Computed values

We ran hybrid DFT (HSE06) on the (11-20) surface of Ga4AlAs4Sb (R3m) (6.1 Å film) and found that its ionisation energy is 5.39 eV.
When orthorhombic AuCsTe (Pmma) is calculated with hybrid DFT (HSE06), the length of lattice vector a is 6.335 Å, the unit-cell edge length b is 5.432 Å, the length of lattice vector c is 7.365 Å, the mass density is 5.995 g/cm^3, the mean nearest-neighbor separation is 3.009 Å and the shortest interatomic distance is 2.610 Å. Experiment gives AuCsTe (Pmma) a = 6.211, b = 5.327, c = 7.172 Å (diffraction, on the paper's own axes).
When a neutral scandium antisite on the aluminum site (site 1 of 2) in orthorhombic Al3AgSc4 (Pmmm) (32-atom cell, from the pure elements) is calculated with hybrid DFT (HSE06) (remark: doubtful: it includes the strain energy of another functional's geometry), the formation enthalpy is 1.12 eV.
We ran MS2 on tetragonal InPdMg2 (P4/mmm) and found that its density of electronic states g(E) within roughly 0.4 eV on either side of the Fermi level is 0.332 states/eV per atom.
When a tungsten dopant on a manganese site in L21 Co2MnGe (1 in 8) is calculated with WC, the density of electronic states g(E) within roughly 0.4 eV on either side of the Fermi level is 0.495 states/eV per atom, the spin polarization near the Fermi level is 23.19 %, the net magnetic moment of the simulation cell (spin only) is 38.87 μB and the maximum local spin moment is 3.071 μB.
When orthorhombic PtWCr2 (Ama2) is calculated with DFT-PBEsol, the net magnetic moment μ is 0.17 μ_B/atom.
We ran r2SCAN+SOC on a neutral tin antisite on the strontium site in trigonal SnCu2SrSb2 (P-3m1) (24-atom cell) (remark: doubtful) and found that its density of electronic states g(E) within roughly 0.4 eV on either side of the Fermi level is 0.229 states/eV per atom.
When a bismuth dopant on a tin site (site 2 of 3) in monoclinic Sn3Ge4Se2Te5 (Cm) (1 in 9) is calculated with DFT-PBEsol, the length of lattice vector a is 7.338 Å, the unit-cell edge length b is 4.185 Å, the length of lattice vector c is 24.71 Å, the mean distance between the dopant and its 6 nearest neighbours is 3.151 Å and the volumetric strain based on volume per atom is 0.576 %.